Ga3AlN2P2 [R3m, no. 160] was studied in PET-OMat-S (machine-learned potential), where its ΔH_f equals -0.3 eV/atom.

Within GGA-PBEsol, Cd2Sn2As2PSb [C2, no. 5] is found to have a ΔH_f of -0.1 eV/atom.

Within HSE, ordered Cd0.6Hg0.4Te [Imm2, no. 44] (remark: doubtful: it includes the strain energy of another functional's geometry) is found to have a ΔH_f of -0.5 eV/atom.

Within HSE, SnNbGe2 [Pmc2_1, no. 26] is found to have a ΔH_f of 0.0 eV/atom.

Within MS-B86bl, ordered Hf0.5Zr0.5Cu [P4mm, no. 99] is found to have a ΔH_f of -0.2 eV/atom.

Ti2B [R-3m, no. 166] was studied in RPA@r2SCAN (remark: doubtful: it includes the strain energy of another functional's geometry), where its ΔH_f equals -0.3 eV/atom.

Sr2CuZn [R3m, no. 160] was studied in rVV10, where its ΔH_f equals -0.2 eV/atom.

Cu2PbSeTe2 [Cmc2_1, no. 36] was studied in GGA-PBEsol, where its ΔH_f equals -0.1 eV/atom.

Mg2CdO3 [P42/mmc] was studied in r²SCAN, where its ΔH_f equals -2.2 eV/atom.

Within r2SCAN+D3(BJ)-ATM, Sb4S3SeTe2 [R3m, no. 160] is found to have a ΔH_f of -0.2 eV/atom.

In the lab, Mo3Si (Pm-3n) shows a formation enthalpy of -0.3161 eV/atom (molten-electrolyte EMF). Within r2SCAN+rVV10, A15 Mo3Si [Pm-3n] is found to have a ΔH_f of -0.3 eV/atom.

Cu2CrS4 [P-42m, no. 111] was studied in r²SCAN (remark: doubtful: it includes the strain energy of another functional's geometry), where its ΔH_f equals -0.5 eV/atom.

Zr2TiCu [P4/mmm, no. 123] was studied in AM05, where its ΔH_f equals -0.1 eV/atom.

Pb4MgS5 [R-3m, no. 166] was studied in DFT-LDA (remark: doubtful: it includes the strain energy of another functional's geometry), where its ΔH_f equals -0.8 eV/atom.

Within HSE, Zr4CN3 [Pm, no. 6] is found to have a ΔH_f of -1.3 eV/atom.

Within PET-MAD-S 1.6 (machine-learned potential), LaIrP [I4_1md, no. 109] is found to have a ΔH_f of -1.3 eV/atom.

Within r2SCAN+D3(BJ), stannite-type Cu2CdSnS4 is found to have a ΔH_f of -0.6 eV/atom.

Pd2Ag2Al [I4/mmm, no. 139] was studied in MS-PBEl, where its ΔH_f equals -0.5 eV/atom.

BaPdTe2O6 [C2/c, no. 15] was studied in GGA-PBEsol, where its ΔH_f equals -1.4 eV/atom.

Within GGA-PBEsol, Ba4SiGeS4Se4 [Pm, no. 6] is found to have a ΔH_f of -1.5 eV/atom.

Within PET-OMat-S+D3(BJ) (machine-learned potential), In2IBr [P-1] is found to have a ΔH_f of -0.6 eV/atom.

Ca2Pd3In [R-3m, no. 166] was studied in optB88-vdW, where its ΔH_f equals -0.7 eV/atom.

LiAuO2 [Cmcm, no. 63] was studied in GGA-PBEsol, where its ΔH_f equals -0.8 eV/atom.

Nb2CrMn [Fm-3m, no. 225] was studied in RPA@PBEsol (remark: doubtful: it includes the strain energy of another functional's geometry), where its ΔH_f equals -0.1 eV/atom.